First-principles data

Ti₂ZrMoSi₄ (No. 6) / RPBE / density of states within about 0.2 eV of the Fermi energy: 0.563 states/eV per atom
InGa2AsSb2 (I-4m2) / r2SCAN meta-GGA / lattice constant a: 4.327 Å / lattice parameter c: 18.43 Å / mass per unit volume: 5.513 g/cc / ⟨dNN⟩: 2.617 Å / shortest In–neighbor distance in the first coordination shell: 2.784 Å / distance from In to its farthest first-shell neighbor: 2.784 Å
CdSiN₂ (No. 187), in the unit cell of ZnSiN₂ / DFT (PBEsol) / density of states within about 0.2 eV of the Fermi energy: 0.421 states/eV per atom / Fermi-surface average of vF: 4.117 10⁵ m/s
InGa2AlO6 (R3), -1.5% uniaxial strain along [0001] / DFT (PBEsol) / atomic volume: 10.0 Å³ per atom
Pb2SnHgTe4 (Imm2) / BLYP (remark: doubtful) / density of states within about 0.4 eV of the Fermi energy: 0.255 states/eV per atom
ScFe₄AlN₂ (No. 187), in the unit cell of ScTi₄AlN₂ / DFT (PBEsol) / net magnetization: 0.53 μ_B/atom
GeZn₂O₃ (No. 186) / r2SCAN meta-GGA / atomic volume: 13.6 Å³ per atom
W₂VSi₆ (No. 12) / DFT (PBE) / average V-site bond length (10 nearest neighbors): 2.582 Å
GaBNP (P3m1) / DFT-LDA / calculated band gap: 0.46 eV
PbHgSe₂ (No. 156) / GLLB-SC / conduction-band effective mass: 0.17 m_0
NiCO3 (R-3c) / LAK / maximum spin magnetic moment on a single atom: 1.704 μB [experiment: ordered moment = 1.9 μB (for Ni, at 4.5 K, by neutron diffraction, on a powder)]
LiNi₃Cu₃Sn (No. 38), biaxially strained by -0.8% in the (100) plane / r2SCAN meta-GGA / distance from Cu to its farthest first-shell neighbor: 2.693 Å / εzz (z normal to the (100) plane): 0.540 %
CoGe (No. 62) / r2SCAN meta-GGA / mass per unit volume: 8.524 g/cc / ⟨dNN⟩: 2.324 Å / lattice constant a: 5.351 Å / b-axis lattice constant: 3.145 Å / lattice parameter c: 6.093 Å / average Co-site bond length (10 nearest neighbors): 2.562 Å [experiment: CoGe (Ni3Sn4 type, C2/m): density = 8.24 g/cm³ (pycnometric)]
2H beta-GaSe / PBE+D3(BJ) (remark: without LO-TO splitting) / highest optical phonon frequency at Γ: 304 cm^-1 [experiment: highest zone-centre phonon = 306.4 cm⁻¹ (hexagonal layered (beta), single crystal, Raman scattering)]
Mg₄CuGaO₆ (No. 10) / DFT (PBEsol) / lattice constant a: 5.212 Å / b-axis lattice constant: 3.033 Å / lattice parameter c: 7.306 Å / mass per unit volume: 4.710 g/cc / ⟨dNN⟩: 2.002 Å / interaxial angle β in the conventional cell: 94.76 degrees
Mn2Co4HgGe (R-3m) / SevenNet-l3i5 (machine-learned potential) / heat of formation: 0.01 eV/atom
Pb₂SnTiO₆ (No. 123) / DFT (PBE) (remark: doubtful) / hole conductivity effective mass (directional harmonic mean): 0.500 m_0
LaPb₂TaO₆ (No. 12), biaxially strained by -2.4% in the (001) plane / r2SCAN meta-GGA / distance from Ta to its farthest first-shell neighbor: 2.012 Å / εzz (z normal to the (001) plane): 3.096 %
Li₄BaN₂ (No. 141) / PBE+D3(BJ) / calculated band gap: 0.75 eV
Al₃B₅N₈ (No. 25) / rev-vdW-DF2 / lattice constant a: 5.457 Å / b-axis lattice constant: 6.267 Å / lattice parameter c: 4.832 Å / mass per unit volume: 2.483 g/cc / ⟨dNN⟩: 1.520 Å
L11 PtAg (R-3m) / DFT (PBE) / density of states within about 0.2 eV of the Fermi energy: 0.400 states/eV per atom / Fermi-surface average of vF: 8.459 10⁵ m/s
B20 NiSi / DFT (PBEsol) / bulk modulus: 200 GPa [experiment: bulk modulus = 161 GPa (powder, diamond anvil cell XRD at room temperature)]
GdGa₂AlO₆ (No. 8) / SevenNet-l3i5 (machine-learned potential) / minimum optical phonon frequency ω_min at the Γ point (imaginary modes negative): 64.77 cm^-1
In₂B₂SbP₃ (No. 42) / r2SCAN meta-GGA / density of states within about 0.2 eV of the Fermi energy: 0.395 states/eV per atom